Crystal, Symmetry, Case, Theory, Volume per atom [Å³ per atom], observed
Ag, Im3̄m, -, r²SCAN, 17.4, Ag (Fm-3m): volume 16.87 Å³/atom (diffraction)
Sn₄SSeTe₂, C2/m, -, GGA-PBE, 29.4, -
Sr₃ZrTi₂O₉, P3̄m1, under biaxial strain of +1.5% in the (112̄0) plane, GGA-PBEsol, 12.8, -
Ga₃P₂As, Cc, under biaxial strain of -1% in the (001) plane, PET-OMat-S (machine-learned potential), 21.4, -
CaZrNi4Ge4, C2/m, -, PET-OMat-S (machine-learned potential), 15.7, -
HfZrS₄, P4/mmm, -, GGA-PBE, 20.2, -
YInN2, P4/mmm, +2% biaxial strain in the (001) plane, GGA-PBEsol, 13.9, -
TaP, P6̄2m, -, PET-OMat-S (machine-learned potential), 18.0, -
CoNi2Si6, Immm, -1.5% biaxial strain in the (001) plane, PET-OMat-S (machine-learned potential), 12.8, -
HfZrO₄, P2₁/m, -, GGA-PBEsol, 11.5, -
Cd₃SeTe₂, P3m1, "P3m1 ordering, 33% unlike pairs", GGA-PBEsol, 31.9, -
SnSi2, P3m1, -, DFT-LDA, 23.7, -
Sr₂AsVO₆, P4/mmm, -, GGA-PBEsol, 11.6, -
VMoN₂, P6̄m2, under biaxial strain of +2% in the (0001) plane, MACE-MPA-0 (machine-learned potential), 9.7, -
RuCoPtNi, Pmmm, -, SevenNet-l3i5 (machine-learned potential), 12.8, -
MnZn, Pm-3m, -, WC, 12.7, volume 14.47 Å³/atom (diffraction)
Cu3CSe, Amm2, +1.6% uniaxial strain along [010], PET-MAD-S 1.6 (machine-learned potential), 12.7, -
Li2MnOF4, Cmc21, -, PBE+U, 11.3, -
SnSi2O6, C2, -, r²SCAN+rVV10, 13.6, -
IrCuAl₄, P4/mmm, -, GGA-PBE, 17.1, -
B3 AlP, -, -, DFT-LDA, 20.1, -
W₄S₅Se₃, P3m1, -, GFN1-xTB (tight binding), 17.7, -
Ru₄GeSi₃, R3, under biaxial strain of +3% in the (112̄0) plane, GGA-PBE, 14.2, -
Hg₃ZnS₃Se, Pm, -, r²SCAN, 25.2, -